Computed values

crystal	symmetry	system	experiment	theory	remark	result
ordered MgTe<sub>0.75</sub>S<sub>0.25</sub>	Pmm2	As-on-Te substitution (AsTe)	-	the study of a defect (r2SCAN+rVV10, against HSE06's band edges, with one trapped carrier's self-interaction removed)	-	defect formation energy for a midgap Fermi level, minimized over the allowed atomic chemical potentials 0.72 eV; E<sub>form</sub> (lowest-energy defect site, midgap E<sub>F</sub>, growth conditions favouring the defect) 0.72 eV
NbMgN<sub>2</sub>	P6<sub>3</sub>/mmc	-	-	r2SCAN	-	magnetic moment per atom 0.0 μ_B/atom
FeV2O6	P-1	-	FeV2O6 (phase not stated): formation enthalpy = -1899 kJ/mol, or -2.187 eV/atom (298 K)	r2SCAN+U	-	formation energy -2.2 eV/atom
cubic Laves phase Co<sub>2</sub>Sc	-	-	volume = 13.63 Å³/atom (diffraction)	r2SCAN	-	V/N 14 Å^3/atom
PtSc<sub>2</sub>Ge	P2<sub>1</sub>/m	neutral vacant Pt site (VPt), Pt-rich	-	r2SCAN	-	E<sub>f</sub> 3.0 eV
(100)-oriented Bi<sub>2</sub>BaO<sub>4</sub> surface	C2/m	-	-	HSE06, as a correction to r2SCAN+rVV10	-	IP (HSE06, most stable facet) 5.27 eV; HSE06 electron affinity 1.56 eV
(113)-oriented Ga<sub>2</sub>Fe<sub>3</sub>Mn<sub>3</sub> surface	P-4m2	-	-	r2SCAN	-	workfunction 4.4 eV
(231)-oriented Au<sub>4</sub>Tm surface	I4/m	-	-	r2SCAN	-	workfunction 4.5 eV
TaTiSbO<sub>6</sub>	P-1	-	-	HSE06	-	magnetic moment per atom 0.0 μ_B/atom
(10-11)-oriented SnSc<sub>18</sub>Y<sub>8</sub>N<sub>27</sub> surface	P-3m1	-	-	r2SCAN	-	surface energy γ 1.8 J/m2
(221)-oriented NiMg<sub>6</sub> surface	Cmcm	without spin polarization	-	r2SCAN	-	workfunction 3.7 eV
Ag<sub>3</sub>YTe<sub>3</sub>	R-3	neutral vacant Te site (VTe), Te-rich	-	r2SCAN+rVV10	-	E<sub>f</sub> 2.0 eV
NiFeGd<sub>2</sub>	P6<sub>3</sub>/mmc	-	-	r2SCAN	-	maximum magnetic moment on an individual atom 7.41 μ_B; magnetisation μ<sub>0M</sub> 1.65 T; absolute spin polarisation at the Fermi level 13 %; lowest energy among non-FM spin configurations, referenced to FM -69 meV per magnetic atom
Y<sub>16</sub>Mo<sub>15</sub>O<sub>48</sub>S	P1	-	-	r2SCAN+U	-	bulk modulus 171 GPa
defect chalcopyrite ZnGa2Te4	I-4	-	-	r2SCAN+rVV10	-	formation energy -0.4 eV/atom
viitaniemiite (NaCaAlPO<sub>5</sub>HF<sub>2</sub>)	-	-	-	r2SCAN	-	ρ 3.07 g cm⁻³; E<sub>hull</sub> (compound itself excluded from the hull) -4 meV per atom; energy of cohesion 5.32 eV/atom
ZnTiZrN	P6<sub>3</sub>mc	-	-	r2SCAN	-	computed electronic band gap 0.0 eV
(112)-oriented Ni<sub>6</sub>WTi surface	P4/mmm	-	-	r2SCAN	on (112), next to Ni and W	r2SCAN dissociative adsorption energy of H<sub>2</sub>S (adjacent fragments) -2.30 eV
SrBi2O4	C2/m	Co on Bi's site	-	r2SCAN+rVV10, against HSE06's band edges	-	donor level below the CBM 2.46 eV; defect acceptor level above the valence band edge 2.40 eV; ionization energy of the deepest defect level, measured from the nearer band edge 1.34 eV; defect emission peak energy 1.38 eV; classical barrier for nonradiative carrier capture 0.47 eV
Au3Al(NO2)4(NO3)16	P-1	(10-2) surface	-	r2SCAN+rVV10	-	ionization potential (IP) 7.9 eV
TaMoN	P4/nmm	(001) surface, sites: 1	-	RPA, on RPBE's structures	-	E<sub>ads</sub>(N) from the RPA 1.49 eV; E<sub>ads</sub>(O) from the RPA -0.40 eV; adsorption energy difference (N minus O) in the random phase approximation 1.89 eV
Ta<sub>31</sub>MnLi<sub>32</sub>O<sub>64</sub>	P-6m2	-	-	r2SCAN	-	ρ 9.46 g cm⁻³; E<sub>hull</sub> (compound itself excluded from the hull) 12 meV per atom; energy of cohesion 6.34 eV/atom
BSb	F-43m	-	-	HSE06	-	computed electronic band gap 1.2 eV
ordered In<sub>0.25</sub>Ga<sub>0.75</sub>Sb	P-43m	-	-	HSE06+D3	-	magnetic moment per atom 0.0 μ_B/atom
(116)-oriented Cu<sub>2</sub>SrAs<sub>2</sub> surface	I4/mmm	-	-	r2SCAN+rVV10	-	surface energy γ 0.7 J/m2
RhGa<sub>4</sub>Mg<sub>3</sub>Ag<sub>8</sub>F<sub>28</sub>	P1	-	-	r2SCAN	-	computed electronic band gap 0.8 eV
Al<sub>4</sub>SrO<sub>7</sub>	C2/c	compare: mixture	-	BEEF-vdW	-	DFT formation energy E<sub>form</sub> (BEEF-vdW) -3.106 eV/atom; BEEF-vdW ensemble standard deviation of the formation energy 0.368 eV/atom; ensemble spread of the energy of decomposition into competing phases 19 meV per atom; fraction of the ensemble in which it is lower in energy than the mixture of competing phases 77 %
AlHg<sub>2</sub>CuS<sub>4</sub>	I-42m	-	-	HSE06	-	computed minimum direct energy gap 1.48 eV; computed band gap including spin-orbit coupling 1.46 eV; ρ 5.83 g cm⁻³; E<sub>hull</sub> (compound itself excluded from the hull) 19 meV per atom
(10-11)-oriented Ni<sub>2</sub>Sc<sub>3</sub> surface	R-3	without spin polarization	-	r2SCAN	-	workfunction 3.4 eV
Sc<sub>3</sub>CO<sub>2</sub>	Immm	-	-	r2SCAN+rVV10	79% if the elements aren't told apart	percentage of total facet area from the dominant form in the equilibrium morphology 50 %
(103)-oriented Sn<sub>2</sub>NaS<sub>3</sub> surface	Immm	-	-	RPBE	relaxed again to a volume 8% larger than its try's	*CO adsorption energy ΔE from RPBE -0.08 eV
Bi<sub>5</sub>Au<sub>3</sub>Na<sub>2</sub>	Ibam	-	-	HSE06 with spin-orbit coupling	-	computed electronic band gap 0.0 eV